Simulation summary

We ran r2SCAN+rVV10 on MgTlLiNaSbSe4 (P63mc) and found that its magnetic moment is 0.00 μB per atom. When Al2MnSi (P4/nmm) is calculated with DFT (r2SCAN), the density is 4.37 g/cm³, the energy above competing phases is 186 meV/atom, the cohesive energy is 3.83 eV/atom and the states at Fermi level is 0.45 per eV per atom. We ran DFT (PBEsol) on Sr3Ge2As4 (P-1) and found that its formation energy is -0.79 eV per atom. We ran DFT (r2SCAN) on La2Ta12O33 (Cmmm) and found that its magnetic moment is 0.00 μB per atom. We ran DFT (r2SCAN) on Zn3BeCa2P4 (C2/m) and found that its density is 3.72 g/cm³, its energy above competing phases is 13 meV/atom and its cohesive energy is 3.43 eV/atom. We ran DFT (r2SCAN) on Al4Zn4Mg3Cu6Se16 (P1) and found that its calculated least direct gap is 1.08 eV. When Sc7GaN7 (P4/nmm) is calculated with DFT (r2SCAN), the magnetic moment is 0.00 μB per atom. When IrOsTaMg (F-43m) is calculated with DFT (r2SCAN), the magnetic moment is 0.00 μB per atom. When AlNaSi2N4 (Pc) is calculated with DFT (r2SCAN), the magnetic moment is 0.00 μB per atom. We ran r2SCAN+U on alpha-V2O5 (Pmmn) and found that its volume is 12.8 Å³ per atom. As measured, it has a volume of 12.80 Å³/atom (292 K, diffraction). We ran DFT (r2SCAN) on Nb6Li3O11 (P-3m1) and found that its elongation of the equilibrium shape is 1, its flatness of the equilibrium shape is 2.36, its share of the equilibrium shape on its main form of face is 56 %, its mean surface energy of the equilibrium shape is 0.65 J/m², its formation energy of a 5 nm particle is -2.435 eV per atom and its share of the equilibrium shape on {0001} is 56 %. When TaCuLiKS4 (Ama2) is calculated with DFT (r2SCAN), the calculated band gap is 2.44 eV. When LiBi6Zr6S19Cl5 (Pmn21) (no spin) is calculated with r2SCAN+rVV10, the formation energy is -1.26 eV per atom. We ran DFT (r2SCAN) on Pt3Ti2Lu3 (P63/mcm) and found that its volume is 19.7 Å³ per atom. When aluminum metaborate (AlB3O6) (P21/c) is calculated with hybrid DFT (HSE06), the calculated band gap is 7.09 eV. When Pb4B6O13 (I-43m) is calculated with hybrid DFT (HSE06), the volume is 11.8 Å³ per atom. When the neutral V(Mo) defect in 3R-molybdenum diselenide (Mo-rich) is calculated with r2SCAN+rVV10, the formation energy is 6.13 eV. When Ag3S4O16 (P-1) is calculated with DFT (r2SCAN), the density is 3.61 g/cm³, the energy above competing phases is 40 meV/atom and the cohesive energy is 3.82 eV/atom. When the (011) surface of NiCrO4 (Cmcm) is calculated with HSE06, as a correction to r2SCAN+rVV10, the ionisation energy by HSE06 is 8.62 eV. We ran DFT (r2SCAN) on Ra2GeO4 (Cmce) and found that its volume is 18.5 Å³ per atom. We ran LDA against the same mixture on NiLiN (Pmc21) (compare: mixture) and found that its energy in LDA above the mixture of its competing phases is 107 meV per atom. When PdMgTeO6 (P42nm) is calculated with DFT (r2SCAN), the formation energy is -1.33 eV per atom. We ran DFT (r2SCAN) on the (110) surface of AlZn2PN4 (Pc) (remark: may be polar) and found that its surface energy is 1.80 J/m². We ran r2SCAN+rVV10 on the (112) surface of NaSi2N3 (Imm2) (remark: may be polar) and found that its surface energy is 2.09 J/m².